Computed values

Ag2Cu3Al2 (space group C2/m), (001) face, 20.8 Å film by PBEsol => electron work function 4.35 eV
VNi3Se4 (space group P-43m), substitutional tantalum impurity at the vanadium site, 1 in 4 by r²SCAN+rVV10 => substitution energy E_sub 0.25 eV
LaNi2Zn5 (space group Immm), (010) face, 7.2 Å film by BLYP => near-Fermi-level density of states (DOS, window half-width ≈ 0.2 eV) 0.557 states/eV per atom
CoNiCu2 (space group R-3m), (11-20) surface, 4.9 Å film by HSE06 (remark: doubtful: the cells may be in different spin or electronic states, so their differences needn't come from the stated change) => near-Fermi-level density of states (DOS, window half-width ≈ 0.2 eV) 0.324 states/eV per atom, spin polarization near E_F 11.15 %, maximum local spin moment 2.073 μB
NiWO4 (space group P21/c) by BEEF-vdW => maximum local spin moment 1.536 μB [experiment: NiWO4 (P2/c): ordered moment 2.25 μB (single crystal, for Ni, single-crystal neutron diffraction)]
Sc3Pd2Al3Si (space group P31m), substitutional gold impurity at the palladium site, 1 in 12 by PBEsol => near-Fermi-level density of states (DOS, window half-width ≈ 0.4 eV) 0.496 states/eV per atom
Na2HgSnSe4 (space group I-4) by PET-OMAD-S (machine-learned potential) => Hill-averaged shear modulus G_H 5.34 GPa, VRH Young's modulus 14.92 GPa, elastic stiffness c11 40.57 GPa, elastic stiffness c12 24.47 GPa, elastic stiffness c13 23.59 GPa, elastic stiffness c33 21.27 GPa
MgSc6SnN8 (space group P-42m), neutral missing nitrogen atom (next to 1 Mg and 3 Sc), 32-atom cell by HSE06 => average outward displacement of the defect's nearest neighbors 0.068 Å, largest displacement of a host atom 0.104 Å